Simulation summary

Crystal	Symmetry	System	Method	Remark	Calculated minimum direct band gap [eV]	experiment
Sc4S3O3	C2	on the lattice of Ti4S3O3	BLYP	-	1.839	-
NbLaS4	I41/a	-	LDA	-	1.221	-
ZnS	P3m1	-	HSE06	-	3.413	ZnS (sphalerite, F-43m): band gap = 3.6 eV
Ga2MgGeN4	I-42m	uniaxial strain ε = -0.5% along [001]	RS-DDH	-	3.724	-
Ag2MgSiS4	P-42m	-	r²SCAN	-	2.010	-
SnC	P3m1	+2.4% isotropic strain within the (0001) plane	optB88-vdW	doubtful: the pseudopotential, basis or grid may have caused an error	1.255	-
Al4GaP2As3	I-4m2	uniaxial strain ε = -1.5% along [110]	HISS	-	2.553	-
GaB4As4Sb	Imm2	keeping the GaB4P4Sb lattice	r²SCAN	doubtful: the gap is so narrow that the bands may be crossed or inverted	0.067	-
CdSbO2F	P21/m	-0.5% isotropic strain within the (100) plane	RS-DDH	-	4.009	-
SrKCO3F	P-6m2	-3% isotropic strain within the (0001) plane	HSE06@PBE	-	6.051	unstrained SrKCO3F (P-6m2): optical gap = 6.36 eV (single crystal, UV transmission cut-off wavelength)
Pb3S2Se	P-3m1	-	HSE06	-	0.705	-
La2O2Se	P-3m1	at 0.5 GPa	HSEsol	-	3.549	-